Benchmark for SrIn2P2 (P63/mmc)

Lattice constant c: expt.: 17.812 Å (90 K, diffraction) | calculated: DFT (PBEsol) 17.74 Å; DFT (PBE) 18.02 Å; DFT (r2SCAN) 17.94 Å
Volume: expt.: 25.86 Å³/atom (90 K, diffraction) | calculated: HSEsol 25.51 Å³/atom; DFT-LDA 25.23 Å³/atom; MACE-MPA-0 (machine-learned potential) 26.91 Å³/atom; hybrid DFT (HSE06) 26.29 Å³/atom; PET-OMat-S (machine-learned potential) 26.89 Å³/atom; DFT (PBE) 26.92 Å³/atom; PET-MAD-S 1.6+D3(BJ) (machine-learned potential) 25.96 Å³/atom; SCAN+rVV10 25.94 Å³/atom; DFT (r2SCAN) 26.41 Å³/atom; RPBE 28.07 Å³/atom; r²SCAN+rVV10 26.06 Å³/atom; DFT (PBEsol) 25.73 Å³/atom; PET-MAD-S 1.6 (machine-learned potential) 26.42 Å³/atom; r²SCANh 26.25 Å³/atom
Lattice constant a: expt.: 4.095 Å (hexagonal layered, single crystal, quoted from earlier crystal growth work) | calculated: DFT (r2SCAN) 4.123 Å; DFT (PBEsol) 4.093 Å; DFT (PBE) 4.154 Å